When FeN2 (Pnnm, no. 58) is calculated with DFT-r2SCAN (remark: doubtful: it relaxed to a cell whose proportions differ from the given one's by over 8%), the min. optical phonon freq. at Γ (imag. as negative) is 160.2 cm⁻¹.
When Y3CuZrS7 (P63mc) is calculated with DFT-HSE06, the cell volume per atom is 21 Å³ per atom.
When NbIrCo2 (P4/mmm) is calculated with DFT-HSE06, the enthalpy of formation is 0.0 eV atom⁻¹.
When MgO2Zn (R3m, no. 160) (-1.5% equibiaxial strain in (0001), other strain components zero) is calculated with DFT-HSE06, the calculated bandgap energy is 3.2 eV. Experimentally, MgO2Zn (alloy, P63mc) has a band gap of 4.5 eV (film).
When SiSn (P6_3mc, no. 186) (-2% isotropic strain within the (0001) plane) is calculated with DFT (LDA), the elastic strain energy is 10.30 meV/atom and the ⟨σ_∥⟩ (tension positive) is -3.169 GPa.
When Mn3NPt antiperovskite is calculated with DFT-PBEsol (remark: not the ground state), the enthalpy of formation is -0.3 eV atom⁻¹.
When CoLaO6Po (P312, no. 149) (+1.5% isotropic strain within the (0001) plane) is calculated with DFT-r2SCAN, the cell volume per atom is 14 Å³ per atom.
When CdS3SeZn3 (Pmm2, no. 25) is calculated with WC, the enthalpy of formation is -0.8 eV atom⁻¹.